First-principles data

Crystal  Space group  Theory  Result  observed
In$_{2}$Ba$_{3}$Te$_{6}$  No. 15  r2SCAN+rVV10 shifted to the HSE06 gap  refractive index in the long-wavelength limit 2.66; electronic part of the relative permittivity (ε$_{el}$) 7.09; refractive index at 589 nm 3.05; Δn (long-wavelength limit) 0.108; birefringence at 589 nm 0.227; direct absorption onset at α = 1 μm⁻¹ 2.38 eV  -
BiAg$_{5}$Te$_{4}$  No. 59  r2SCAN+rVV10 shifted to the HSE06 gap  refractive index in the long-wavelength limit 4.12; electronic part of the relative permittivity (ε$_{el}$) 17.0; refractive index at 589 nm 4.72; Δn (long-wavelength limit) 0.967; birefringence at 589 nm 0.660; direct absorption onset at α = 1 μm⁻¹ 0.68 eV  -
BiBaBS$_{4}$  No. 12  r2SCAN shifted to the HSE06 gap  refractive index in the long-wavelength limit 2.46; electronic part of the relative permittivity (ε$_{el}$) 6.07; refractive index at 589 nm 2.66; Δn (long-wavelength limit) 0.401; birefringence at 589 nm 0.573; V$_{d}$ 8.9  -
PuTbBaO$_{6}$  No. 163  r2SCAN shifted to the HSE06 gap  refractive index in the long-wavelength limit 2.03; electronic part of the relative permittivity (ε$_{el}$) 4.14; refractive index at 589 nm 2.12; Δn (long-wavelength limit) 0.139; birefringence at 589 nm 0.161; V$_{d}$ 14  -
CsPuMo2O8  P-3m1  r2SCAN shifted to the HSE06 gap  refractive index in the long-wavelength limit 1.84; electronic part of the relative permittivity (ε$_{el}$) 3.37; refractive index at 589 nm 1.92; Δn (long-wavelength limit) 0.008; birefringence at 589 nm 0.051; direct absorption onset at α = 1 μm⁻¹ 2.70 eV  -
Co$_{3}$B$_{7}$O$_{13}$Br  No. 22  r2SCAN+U shifted to the HSE06 gap  refractive index in the long-wavelength limit 1.80; electronic part of the relative permittivity (ε$_{el}$) 3.22; refractive index at 589 nm 1.82; Δn (long-wavelength limit) 0.002; birefringence at 589 nm 0.001; V$_{d}$ 48  -
ThInTlCl$_{6}$  No. 163  r2SCAN+rVV10 shifted to the HSE06 gap  refractive index in the long-wavelength limit 1.84; electronic part of the relative permittivity (ε$_{el}$) 3.38; refractive index at 589 nm 1.89; Δn (long-wavelength limit) 0.071; birefringence at 589 nm 0.079; V$_{d}$ 25  -
V$_{4}$Mn$_{2}$Na$_{6}$O$_{15}$  No. 13  r2SCAN+U shifted to the HSE06 gap  refractive index in the long-wavelength limit 1.95; electronic part of the relative permittivity (ε$_{el}$) 3.81; refractive index at 589 nm 2.02; Δn (long-wavelength limit) 0.076; birefringence at 589 nm 0.094; V$_{d}$ 17  -
cubic strontium manganite  -  r2SCAN+U shifted to the HSE06 gap  refractive index in the long-wavelength limit 2.63; electronic part of the relative permittivity (ε$_{el}$) 6.93; refractive index at 589 nm 3.13; direct absorption onset at α = 1 μm⁻¹ 2.36 eV; computed E$_{onset}$ − E$_{g}$ 0.45 eV; direct absorption onset at α = 10 μm⁻¹ 2.41 eV  electronic permittivity = 7.6 (cubic perovskite, ceramic, 300 K, infrared reflectivity above the phonon frequencies)
MoZnCa$_{2}$O$_{6}$  No. 14  r2SCAN shifted to the HSE06 gap  refractive index in the long-wavelength limit 2.24; electronic part of the relative permittivity (ε$_{el}$) 5.00; refractive index at 589 nm 2.34; Δn (long-wavelength limit) 0.031; birefringence at 589 nm 0.038; V$_{d}$ 16  -
CsCuGeF6  C2  r2SCAN shifted to the HSE06 gap  refractive index in the long-wavelength limit 1.44; electronic part of the relative permittivity (ε$_{el}$) 2.07; refractive index at 589 nm 1.45; Δn (long-wavelength limit) 0.015; birefringence at 589 nm 0.019; V$_{d}$ 55  -
Al$_{7}$Mg$_{3}$Si$_{4}$O$_{22}$  No. 38  r2SCAN shifted to the HSE06 gap  refractive index in the long-wavelength limit 1.61; electronic part of the relative permittivity (ε$_{el}$) 2.58; refractive index at 589 nm 1.62; Δn (long-wavelength limit) 0.011; birefringence at 589 nm 0.012; V$_{d}$ 81  -
CuC$_{8}$H$_{16}$S$_{4}$I  No. 79  r2SCAN+rVV10 shifted to the HSE06 gap  refractive index in the long-wavelength limit 1.85; electronic part of the relative permittivity (ε$_{el}$) 3.44; refractive index at 589 nm 1.89; Δn (long-wavelength limit) 0.000; birefringence at 589 nm 0.000; V$_{d}$ 35  -
Mo$_{2}$SmO$_{7}$F  No. 13  r2SCAN shifted to the HSE06 gap  refractive index in the long-wavelength limit 1.99; electronic part of the relative permittivity (ε$_{el}$) 3.95; refractive index at 589 nm 2.04; Δn (long-wavelength limit) 0.023; birefringence at 589 nm 0.030; V$_{d}$ 25  -
Hg$_{3}$SbAsS$_{3}$  No. 14  r2SCAN+rVV10 shifted to the HSE06 gap  refractive index in the long-wavelength limit 3.08; electronic part of the relative permittivity (ε$_{el}$) 9.47; refractive index at 589 nm 3.59; Δn (long-wavelength limit) 0.100; birefringence at 589 nm 0.122; direct absorption onset at α = 1 μm⁻¹ 2.33 eV  -
YSBr  Pmmn  r2SCAN+rVV10 shifted to the HSE06 gap  refractive index in the long-wavelength limit 2.10; electronic part of the relative permittivity (ε$_{el}$) 4.42; refractive index at 589 nm 2.18; Δn (long-wavelength limit) 0.106; birefringence at 589 nm 0.140; V$_{d}$ 18  -
ZrMgN$_{2}$  No. 166  r2SCAN shifted to the HSE06 gap  refractive index in the long-wavelength limit 2.67; electronic part of the relative permittivity (ε$_{el}$) 7.11; refractive index at 589 nm 2.86; Δn (long-wavelength limit) 0.209; birefringence at 589 nm 0.244; direct absorption onset at α = 1 μm⁻¹ 3.18 eV  -
K2PtTe2  Immm  r2SCAN+rVV10 shifted to the HSE06 gap  refractive index in the long-wavelength limit 2.53; electronic part of the relative permittivity (ε$_{el}$) 6.39; refractive index at 589 nm 2.99; Δn (long-wavelength limit) 0.864; birefringence at 589 nm 1.455; direct absorption onset at α = 1 μm⁻¹ 2.34 eV  -
U$_{3}$CeTl$_{2}$O$_{12}$  No. 166  r2SCAN shifted to the HSE06 gap  refractive index in the long-wavelength limit 2.05; electronic part of the relative permittivity (ε$_{el}$) 4.19; refractive index at 589 nm 2.13; Δn (long-wavelength limit) 0.044; birefringence at 589 nm 0.042; V$_{d}$ 17  -
Al$_{2}$Bi$_{2}$Ag$_{2}$S$_{3}$Cl$_{8}$  No. 190  r2SCAN shifted to the HSE06 gap with spin–orbit coupling  refractive index in the long-wavelength limit 2.13; electronic part of the relative permittivity (ε$_{el}$) 4.55; refractive index at 589 nm 2.37; Δn (long-wavelength limit) 0.126; birefringence at 589 nm 0.347; direct absorption onset at α = 1 μm⁻¹ 2.10 eV  -
Li$_{3}$VH$_{2}$P$_{2}$O$_{9}$  No. 12  r2SCAN+U shifted to the HSE06 gap  refractive index in the long-wavelength limit 1.63; electronic part of the relative permittivity (ε$_{el}$) 2.67; refractive index at 589 nm 1.65; Δn (long-wavelength limit) 0.035; birefringence at 589 nm 0.039; V$_{d}$ 47  -
MnCo$_{3}$O$_{8}$  No. 166  r2SCAN+U+rVV10 shifted to the HSE06 gap  refractive index in the long-wavelength limit 2.77; electronic part of the relative permittivity (ε$_{el}$) 7.67; refractive index at 589 nm 3.10; Δn (long-wavelength limit) 0.658; birefringence at 589 nm 0.823; direct absorption onset at α = 1 μm⁻¹ 2.54 eV  -
Al$_{2}$Fe$_{2}$Bi$_{2}$O$_{9}$  No. 55  r2SCAN+U shifted to the HSE06 gap  refractive index in the long-wavelength limit 2.05; electronic part of the relative permittivity (ε$_{el}$) 4.21; refractive index at 589 nm 2.12; Δn (long-wavelength limit) 0.014; birefringence at 589 nm 0.016; V$_{d}$ 22  -
VMnCs$_{2}$Br$_{6}$  No. 225  r2SCAN+U+rVV10 shifted to the HSE06 gap  refractive index in the long-wavelength limit 1.88; electronic part of the relative permittivity (ε$_{el}$) 3.52; refractive index at 589 nm 1.92; V$_{d}$ 29; direct absorption onset at α = 1 μm⁻¹ 4.63 eV; computed E$_{onset}$ − E$_{g}$ 1.56 eV  -
AlRb$_{3}$H$_{6}$  No. 225  r2SCAN shifted to the HSE06 gap  refractive index in the long-wavelength limit 1.71; electronic part of the relative permittivity (ε$_{el}$) 2.92; refractive index at 589 nm 1.75; V$_{d}$ 26; direct absorption onset at α = 1 μm⁻¹ 4.51 eV; computed E$_{onset}$ − E$_{g}$ 0.74 eV  -
Na3MoCl6  P-31c  r2SCAN+U+rVV10 shifted to the HSE06 gap  refractive index in the long-wavelength limit 1.74; electronic part of the relative permittivity (ε$_{el}$) 3.04; refractive index at 589 nm 1.78; Δn (long-wavelength limit) 0.013; birefringence at 589 nm 0.015; V$_{d}$ 29  refractive index = 1.646 (single crystal, least principal value, grain section value)
C$_{9}$H$_{16}$N$_{2}$O$_{7}$S  No. 4  r2SCAN+rVV10 shifted to the HSE06 gap  refractive index in the long-wavelength limit 1.60; electronic part of the relative permittivity (ε$_{el}$) 2.56; refractive index at 589 nm 1.62; Δn (long-wavelength limit) 0.064; birefringence at 589 nm 0.073; V$_{d}$ 39  -
Ba3LuRu2O9  P63/mmc  r2SCAN shifted to the HSE06 gap  refractive index in the long-wavelength limit 2.47; electronic part of the relative permittivity (ε$_{el}$) 6.12; refractive index at 589 nm 2.48; Δn (long-wavelength limit) 0.363; birefringence at 589 nm 0.891; direct absorption onset at α = 1 μm⁻¹ 1.66 eV  -
Sr$_{2}$GaTaO$_{6}$ (strontium gallium tantalate)  No. 12  r2SCAN shifted to the HSE06 gap  refractive index in the long-wavelength limit 1.99; electronic part of the relative permittivity (ε$_{el}$) 3.96; refractive index at 589 nm 2.03; Δn (long-wavelength limit) 0.007; birefringence at 589 nm 0.008; V$_{d}$ 41  -
MoN$_{2}$ (molybdenum dinitride)  No. 187  r2SCAN shifted to the HSE06 gap  refractive index in the long-wavelength limit 3.71; electronic part of the relative permittivity (ε$_{el}$) 13.8; refractive index at 589 nm 4.30; Δn (long-wavelength limit) 0.171; birefringence at 589 nm 0.484; direct absorption onset at α = 1 μm⁻¹ 1.86 eV  -
MgTl$_{2}$GeCl$_{6}$  No. 148  r2SCAN+rVV10 shifted to the HSE06 gap  refractive index in the long-wavelength limit 2.05; electronic part of the relative permittivity (ε$_{el}$) 4.19; refractive index at 589 nm 2.12; Δn (long-wavelength limit) 0.028; birefringence at 589 nm 0.030; V$_{d}$ 21  -
IrNaRb$_{2}$Cl$_{6}$  No. 164  r2SCAN+rVV10 shifted to the HSE06 gap  refractive index in the long-wavelength limit 1.76; electronic part of the relative permittivity (ε$_{el}$) 3.08; refractive index at 589 nm 1.79; Δn (long-wavelength limit) 0.003; birefringence at 589 nm 0.003; V$_{d}$ 33  -